PbCl2-type thorium disulfide in No. 62 by r²SCAN => atomization energy per atom 6.25 eV atom⁻¹; vs lab value: cohesive energy 6.15 eV per atom (heats of formation)
L12 Cu₃Au in No. 221 by r2SCAN+rVV10, corrected for spin-orbit coupling => formation energy -0.05 eV atom⁻¹; vs lab value: formation enthalpy -29 kJ/mol (320 K)
inverse Heusler Fe₂CoSi in No. 216 by revPBE+D3 => a-axis lattice constant 5.530 Å; vs lab value: a = 5.64 Å (polycrystal, 295 K, powder X-ray diffraction)
W₅B₂₁ in No. 176 by GGA-PBEsol => a-axis lattice constant 8.959 Å, c 6.310 Å
LuNiC₂ in No. 38 by AM05 => a-axis lattice constant 3.421 Å, b-axis lattice constant 4.456 Å, c 5.877 Å; vs lab value: a = 3.447, b = 4.473, c = 5.979 Å (orthorhombic CeNiC2-type, Amm2 setting, powder XRD, on the paper's own axes)
orthorhombic tungsten ditelluride by r2SCAN+rVV10, harmonic (remark: the same as without the splitting, since it is a metal in r²SCAN+rVV10) => highest phonon frequency as q → 0 including the nonanalytic term 240 cm-1
ferroelectric sodium nitrite by revPBE, Reuss's bound, as under hydrostatic pressure => K_0 18 GPa; vs lab value: bulk modulus 21.9 GPa (single crystal, X-ray diffraction in a diamond anvil cell)
Cd4As2Br3 in Pa-3 by HSEsol => calculated energy gap 1.81 eV
B2 ScRu by r²SCAN => a-axis lattice constant 3.193 Å; vs lab value: a = 3.203 Å (CsCl type)
GdIn₃ in No. 221 by vdW-DF-cx => Gd spin moment 7.00 Bohr magnetons
double perovskite lanthanum magnesium titanate by HSE06+D3 => formation energy -3.51 eV atom⁻¹
spinel CdCr2Se4 in Fd-3m, on the r2SCAN structure by HSE (remark: on the structure from r²SCAN) => ε_∞ 8.77; vs lab value: electronic permittivity 11.3 (spinel, 80 K)
Nb₃Se₅Cl₇ in No. 11 by rev-vdW-DF2 => calculated direct gap E_g^dir 0.91 eV; vs lab value: band gap 1.49 eV (monoclinic, 300 K)
cadmium tin phosphide chalcopyrite by r²SCAN => ε_s 13.5; vs lab value: static permittivity 11.8 (chalcopyrite)
rock-salt BaS in Fm-3m by optB86b-vdW => atomic volume 32.2 Å^3/atom; vs lab value: volume 32.58 Å³/atom (diffraction)
hexagonal tungsten carbide in No. 187 by HSE => formation energy -0.18 eV atom⁻¹; vs lab value: formation enthalpy -41 kJ/mol (simple hexagonal metal sublattice, 298 K)
rock-salt niobium carbide by r2SCAN+D4 => Γ-point TO mode frequency 516 cm-1; vs lab value: zone-centre TO phonon 17 THz, or 567 cm⁻¹ (zone-centre optical mode, TO and LO not distinguished)
RhGa₃ in No. 136 by vdW-DF2 => a-axis lattice constant 6.791 Å, c 7.110 Å; vs lab value: a = 6.481, c = 6.527 Å (powder XRD)
Hf₃Ge₂ in No. 127 by HSEsol => atomic volume 18.4 Å^3/atom
MnP-type platinum monogermanide in No. 62 by GGA-PBE => a-axis lattice constant 5.820 Å, b-axis lattice constant 3.758 Å, c 6.182 Å; vs lab value: a = 5.732, b = 3.701, c = 6.088 Å (diffraction, on the paper's own axes)
barium zinc tungstate in No. 225, structure from r2SCAN with the rVV10 vdW correction by r²SCAN (remark: of the electrons alone, at long wavelengths) => n 2.14, birefringence magnitude 0.000
green phase BaHo₂CuO₅ by GGA-PBE (remark: in its own antiferromagnetic order; 4f moments left out) => net magnetic moment μ 0.00 Bohr magnetons per atom
scheelite lithium lutetium fluoride by B3LYP => formation energy -4.04 eV atom⁻¹
ilmenite (iron(II) titanate) by revPBE => Fe spin moment 3.36 Bohr magnetons; vs lab value: ordered moment 4 μB (for Fe, approximate, neutron diffraction)